Ga2PdPt (space group P4/mmm, #123) | DFT (PBEsol) | ΔH_f: -0.6 eV per atom
zinc-blende CdTe (space group F-43m, #216), -0.8% uniaxial strain along [001] | PW91 | energy difference ΔE with respect to the unstrained lattice: 0.163 meV per atom | uniaxial stress (tension positive): -0.171 GPa
LaLuNbO8Ta (space group P2, #3), +2% biaxial strain in the (010) plane | DFT (PBEsol) | hole conductivity effective mass (directional harmonic mean): 1.872 m0 | energy difference ΔE with respect to the unstrained lattice: 9.092 meV per atom | half-trace of the in-plane stress tensor (compression negative): 5.840 GPa
Al4Sr (space group I4/mmm, #139) | r2SCAN meta-GGA | density of states N(E) averaged over approximately E_F ± 0.2 eV: 0.228 states/eV per atom
AuInTe2 (space group R3m) | DFT (PBE) | calculated E_g: 0.0 eV
AlCoCu (space group P3m1, #156) | EAM (force field) (remark: doubtful: it relaxed to a cell whose proportions differ from the given one's by over 8%) | bulk modulus B: 83 GPa
α-O6Pb3S | DFT-LDA | V/N: 15 Å³/atom [measured: volume = 16.23 Å³/atom (diffraction)]
HfZr4O10 (space group R-3m), at 9 GPa | DFT (PBE) | V/N: 11 Å³/atom
Si2TiZr (space group Pmn21, #31), -1% biaxial strain in the (001) plane | RPBE | density of states N(E) averaged over approximately E_F ± 0.2 eV: 0.298 states/eV per atom
As2KPt2Y (space group Pmm2, #25) | PET-MAD-S 1.6 (machine-learned potential) | V/N: 22 Å³/atom
fluorite-type NiSi2, -4.5% uniaxial strain along [001], other dimensions held | GFN1-xTB (tight binding) (remark: without LO-TO splitting) | highest-frequency Γ mode without LO–TO splitting: 281 cm^-1
Te2V, isolated sheet, on the lattice of TaTe2 | DFT (PBE) | net magnetic moment μ: 0.4 μB per atom
Ge3SeTe2 (space group C2/m) | BLYP | calculated E_g: 0.4 eV
L12 Ag3In, +1.6% biaxial strain in the (111) plane, other dimensions held | PET-OMAD-S (machine-learned potential) | energy difference ΔE with respect to the unstrained lattice: 5.966 meV per atom | half-trace of the in-plane stress tensor (compression negative): 3.251 GPa
CoCu2 (space group P-3m1, #164) | r2SCAN meta-GGA | density of states N(E) averaged over approximately E_F ± 0.2 eV: 0.546 states/eV per atom | average Fermi velocity: 5.281 10⁵ m/s | near-E_F spin polarization: -50.49 % | highest spin magnetic moment among all atomic sites: 1.849 Bohr magnetons
Be2PtRu (space group P4/mmm, #123), +2.4% shear strain between [100] and [001] | PET-OMAD-S (machine-learned potential) | energy difference ΔE with respect to the unstrained lattice: 1.974 meV per atom | shearing stress: 2.439 GPa
BiPd (space group Cmc21) | optB88-vdW | density of states N(E) averaged over approximately E_F ± 0.4 eV: 0.448 states/eV per atom
N2NbTa (space group P-3m1, #164), +2.25% shear strain between [1-100] and [0001] | DFT (PBEsol) | ⟨d_NN⟩: 2.172 angstrom | minimum distance from Ta to its nearest neighbors: 2.175 angstrom | largest Ta–ligand distance in the first coordination shell: 2.211 angstrom
PbSiF6 (space group R-3), +1% biaxial strain in the (10-10) plane, other dimensions held | DFT (PBEsol) | energy difference ΔE with respect to the unstrained lattice: 0.666 meV per atom | half-trace of the in-plane stress tensor (compression negative): 0.658 GPa
ZnSnO2 (space group P4mm) | rev-vdW-DF2 (remark: doubtful) | hole conductivity effective mass (directional harmonic mean): 0.969 m0
Nb2O10TaV (space group Pm, #6), -1.5% uniaxial strain along [100] | DFT (PBEsol) | V/N: 13 Å³/atom
HfO6Pb2Zr (space group R3m, #160), at 1.5 GPa | DFT (PBE) | hole conductivity effective mass (directional harmonic mean): 0.879 m0
AgMo (space group Cmmm, #65), -3% uniaxial strain along [100] | AM05 | V/N: 16 Å³/atom
Cu5Ir (space group R-3m, #166), at 6 GPa | DFT (PBE) | density of states N(E) averaged over approximately E_F ± 0.2 eV: 0.573 states/eV per atom